Simulation summary

GGA-PBEsol run on CsCo₂Se₂ in I4/mmm finished: volume = 20.9 Å³ per atom
GGA-PBE run on Ir₅Pt₄Pb in P4/mmm finished: volume = 15.8 Å³ per atom
GGA-PBE run on LaSn in I4/mmm finished: volume = 30.1 Å³ per atom
r²SCAN run on LuPS in P2₁/m finished: volume = 18.7 Å³ per atom
r2SCAN+D4 run on C₂H₄OBr₂ in P1̄, spin-unpolarized finished: volume = 13.6 Å³ per atom
r²SCAN run on K₄Cu₄S₅ in Cmmm finished: volume = 22.9 Å³ per atom
GGA-PBE run on Cs₂CrO₄ (cesium chromate) in Cmcm, spin-unpolarized finished: volume = 24.0 Å³ per atom [measured: Cs2CrO4 (Pnma): volume = 20.71 Å³/atom (diffraction)]
r2SCAN+U run on Ca₂NiMnO₆ in R3 finished: volume = 11.4 Å³ per atom
GGA-PBE run on zircon-type lutetium orthovanadate finished: volume = 13.1 Å³ per atom [measured: volume = 12.80 Å³/atom (298 K, diffraction)]
r²SCAN run on FeNiAs in P6̄2m finished: volume = 12.9 Å³ per atom
r2SCAN+rVV10 run on Mo(OH)₃ in P1 finished: volume = 7.9 Å³ per atom
r²SCAN run on MgNi2O2(BO3) in P2/m finished: volume = 9.1 Å³ per atom
r2SCAN+rVV10 run on BaAg₂Hg₂O₄ in P4/nbm finished: volume = 17.9 Å³ per atom [measured: volume = 18.11 Å³/atom (diffraction)]
HSE06 run on Tl₂Lu₂CdTe₅ in P3m1 finished: volume = 34.4 Å³ per atom
GGA-PBE run on ZrPdAuSi₂ in I4̄m2 finished: volume = 16.7 Å³ per atom
r2SCAN+rVV10 run on K2NiO3 in Cmcm finished: volume = 14.5 Å³ per atom
r²SCAN run on CrN2 in P63/mmc finished: volume = 7.8 Å³ per atom
r²SCAN run on MnInGaS₄ in P3m1 finished: volume = 22.1 Å³ per atom
r²SCAN run on CuNi₂O₃ in C2/m finished: volume = 9.3 Å³ per atom
GGA-PBE run on Ta₃PdS in P4/nmm finished: volume = 17.7 Å³ per atom
r²SCAN run on TiFe₇ in Im3̄m finished: volume = 12.0 Å³ per atom
r²SCAN run on U₃AsP₃ in Cc finished: volume = 21.0 Å³ per atom
r²SCAN run on ScZnAl in Imma finished: volume = 17.2 Å³ per atom
GGA-PBE run on Ir₂NbAl in Fm3̄m finished: volume = 15.5 Å³ per atom